First-principles data

## CsKO [C2/m, No. 12]
HSE results
calculated maximum gap around the Fermi energy: 1.688 eV
calculated highest occupied to lowest unoccupied eigenvalue gap: 1.688 eV

## HfS2Br2, Te substituting for S (site 2 of 2) in a sheet, 1 in 12
sX-LDA results
calculated maximum gap around the Fermi energy: 1.954 eV
calculated highest occupied to lowest unoccupied eigenvalue gap: 1.954 eV

## LiTlSSe [I212121, No. 24], Zn_{Li} defect, 10% Zn
HSE results
calculated maximum gap around the Fermi energy: 1.655 eV
calculated highest occupied to lowest unoccupied eigenvalue gap: 0.000 eV

## Lu2SiO5 [P21/c], Y substituting for Lu (site 2 of 2), 1 in 8
DD-r2SCANH results
calculated maximum gap around the Fermi energy: 7.847 eV
calculated highest occupied to lowest unoccupied eigenvalue gap: 7.847 eV
lab value: undoped Lu2SiO5 (C2/c): optical gap 6.6 eV (8 K)

## orthorhombic lanthanum scandium oxide
optB86b-vdW results
calculated maximum gap around the Fermi energy: 3.955 eV
calculated highest occupied to lowest unoccupied eigenvalue gap: 3.955 eV
lab value: band gap 6.0 eV (onset of optical conductivity)

## Mg5ZnO6 [P4/mmm], neutral Zn-on-Mg antisite (site 3 of 3), 48-atom cell
r2SCAN+D3(BJ) results
calculated maximum gap around the Fermi energy: 3.541 eV
calculated highest occupied to lowest unoccupied eigenvalue gap: 3.541 eV

## In4GaAl2As7 [P1, No. 1], neutral Al_{As} defect (site 7 of 7), 28-atom cell
r²SCAN results
remark: doubtful: the moment doesn't fit the electron count, so bands are partly filled on this k-mesh
calculated maximum gap around the Fermi energy: 0.405 eV
calculated highest occupied to lowest unoccupied eigenvalue gap: 0.000 eV

## LiSc2NbN4 [Fmm2, No. 42], Y_{Sc} defect, 1 in 8
B3PW91 results
calculated maximum gap around the Fermi energy: 2.111 eV
calculated highest occupied to lowest unoccupied eigenvalue gap: 2.111 eV

## trirutile-type magnesium ditantalate, Se_{O} defect (site 2 of 2), 1 in 24
DSH results
calculated maximum gap around the Fermi energy: 4.214 eV
calculated highest occupied to lowest unoccupied eigenvalue gap: 4.214 eV
lab value: undoped MgTa2O6 (P42/mnm): band gap 4.28 eV (absorption edge in optical transmission)

## MgSc2MoO6 [R3], neutral Mo vacancy, 40-atom cell
r²SCAN results
calculated maximum gap around the Fermi energy: 1.959 eV
calculated highest occupied to lowest unoccupied eigenvalue gap: 0.000 eV

## Pb3Cd3S5Se [P1, No. 1], neutral V_{S} defect (site 4 of 5), 24-atom cell
GGA-PBEsol results
calculated maximum gap around the Fermi energy: 0.466 eV
calculated highest occupied to lowest unoccupied eigenvalue gap: 0.466 eV

## K2WO3S [P-1, No. 2], Ta_{W} defect, 1 in 4
optB86b-vdW results
calculated maximum gap around the Fermi energy: 2.558 eV
calculated highest occupied to lowest unoccupied eigenvalue gap: 0.645 eV

## Li2B2S5 [Cmcm]
DD-RSH-CAM results
calculated maximum gap around the Fermi energy: 4.524 eV
calculated highest occupied to lowest unoccupied eigenvalue gap: 4.524 eV

## BaCu2O2 [I41/amd], P substituting for O, 1 in 12
HSE results
calculated maximum gap around the Fermi energy: 1.151 eV
calculated highest occupied to lowest unoccupied eigenvalue gap: 0.908 eV
total magnetic moment per cell: 1 μB
largest on-site spin moment: 0.273 μB

## potassium chromite [C2/m, No. 12], Pt_{Cr} defect, 1 in 8
LDA+U results
remark: doubtful
calculated maximum gap around the Fermi energy: 1.340 eV

## NaTlS3 [Cm, No. 8], neutral V_{Na} defect, 30-atom cell
GGA-PBEsol results
calculated maximum gap around the Fermi energy: 0.929 eV
calculated highest occupied to lowest unoccupied eigenvalue gap: 0.000 eV

## ordered Mg0.25Hg0.75Te [Pmn21, No. 31], neutral V_{Te} defect (site 1 of 3), 32-atom cell
HSE results
calculated maximum gap around the Fermi energy: 1.217 eV
calculated highest occupied to lowest unoccupied eigenvalue gap: 1.217 eV

## LN-type zinc tin trioxide, Mn_{Sn} defect, 1 in 8
GGA-PBEsol results
calculated maximum gap around the Fermi energy: 1.413 eV
calculated highest occupied to lowest unoccupied eigenvalue gap: 1.413 eV
lab value: undoped ZnSnO3 (R3c): band gap 3.4 eV

## Al2WO6 [P42/mnm, No. 136]
WC results
calculated maximum gap around the Fermi energy: 1.527 eV
calculated highest occupied to lowest unoccupied eigenvalue gap: 1.527 eV

## selenium disulphide [P1, No. 1], I_{S} defect (site 1 of 4), 6.25% I
GW (G0W0@HSE06) results
calculated maximum gap around the Fermi energy: 2.289 eV
calculated highest occupied to lowest unoccupied eigenvalue gap: 2.289 eV

## Hg3ZnSe2Te2 [Pm, No. 6]
B3LYP results
remark: doubtful
calculated maximum gap around the Fermi energy: 0.487 eV
calculated highest occupied to lowest unoccupied eigenvalue gap: 0.487 eV

## RhTe6Br3 [R-3c], Se substituting for Te, 8.33% Se
HSE06+D3(BJ) results
calculated maximum gap around the Fermi energy: 1.691 eV
calculated highest occupied to lowest unoccupied eigenvalue gap: 1.691 eV

## CdZnTe2 [P1]
r2SCAN+D4 results
calculated maximum gap around the Fermi energy: 1.402 eV
calculated highest occupied to lowest unoccupied eigenvalue gap: 1.402 eV

## Ge [P-3m1], Mo substituting for Ge, 1 in 36
HSE results
calculated maximum gap around the Fermi energy: 0.724 eV
calculated highest occupied to lowest unoccupied eigenvalue gap: 0.724 eV
total magnetic moment per cell: 2 μB
largest on-site spin moment: 1.627 μB